DFT results

compound & space group & system & method & result & expt. \\
\hline
ScSnSbTe4 & R3m, #160 & under uniaxial strain of +1% in the [0001] direction & r²SCAN+rVV10 & a-axis length 4.261 Å; unit cell dimension c 42.15 Å; crystal density 5.982 g cm⁻³; average nearest-neighbor distance 2.979 Å; shortest bond length from Sc to its first coordination sphere 2.882 Å; maximum distance from Sc to its first-shell neighbors 3.042 Å & - \\
AlB2-type ScB2 & - & (0001) plane strained biaxially by -1.6% & DFT-PBEsol & a-axis length 3.078 Å; unit cell dimension c 3.511 Å; crystal density 3.837 g cm⁻³; average nearest-neighbor distance 2.017 Å; shortest bond length from Sc to its first coordination sphere 2.498 Å; maximum distance from Sc to its first-shell neighbors 2.498 Å & unstrained ScB2 (hexagonal, P6/mmm): a = 3.146, c = 3.518 Å, density = 3.67 g/cm³ (theoretical density) \\
Y4FeRuNi2 & I4/mmm & -1.5% biaxial strain in the (110) plane & DFT (r2SCAN) & a-axis length 4.776 Å; unit cell dimension c 13.11 Å; crystal density 6.999 g cm⁻³; average nearest-neighbor distance 2.889 Å; shortest bond length from Fe to its first coordination sphere 2.888 Å; maximum distance from Fe to its first-shell neighbors 2.888 Å & - \\
CrB-type NbB & - & - & DFT (r2SCAN) & a-axis length 3.298 Å; b 8.746 Å; unit cell dimension c 3.167 Å; crystal density 7.542 g cm⁻³; average nearest-neighbor distance 2.146 Å & a = 3.296, b = 8.722, c = 3.165 Å (polycrystal, 295 K, powder X-ray diffraction, on the paper's own axes), density = 7.6 g/cm³ (orthorhombic, theoretical density) \\
TeAsCl & P63mc, #186 & under uniaxial strain of -1.2% in the [1-100] direction & HSE06+D3 & a-axis length 3.837 Å; unit cell dimension c 12.43 Å; crystal density 4.949 g cm⁻³; average nearest-neighbor distance 2.735 Å; shortest bond length from Te to its first coordination sphere 2.726 Å; maximum distance from Te to its first-shell neighbors 2.736 Å & - \\
GeBi2SeTe3 & R3m & - & r²SCAN+rVV10 & a-axis length 4.265 Å; unit cell dimension c 41.60 Å; crystal density 7.238 g cm⁻³; average nearest-neighbor distance 2.958 Å; shortest bond length from Ge to its first coordination sphere 2.829 Å; maximum distance from Ge to its first-shell neighbors 3.197 Å & - \\
Ta5Pd2 & I4/mmm, #139 & (001) plane strained biaxially by +1.6% & DFT (r2SCAN) & a-axis length 3.337 Å; unit cell dimension c 21.74 Å; crystal density 15.33 g cm⁻³; average nearest-neighbor distance 2.785 Å; shortest bond length from Pd to its first coordination sphere 2.730 Å; maximum distance from Pd to its first-shell neighbors 3.337 Å & - \\
NiCo & Fddd, #70 & - & DFT (r2SCAN) & a-axis length 5.027 Å; b 5.025 Å; unit cell dimension c 6.727 Å; crystal density 9.196 g cm⁻³; average nearest-neighbor distance 2.447 Å; mean nearest-neighbour (NN) distance of nickel for a coordination number of 12 2.469 Å & - \\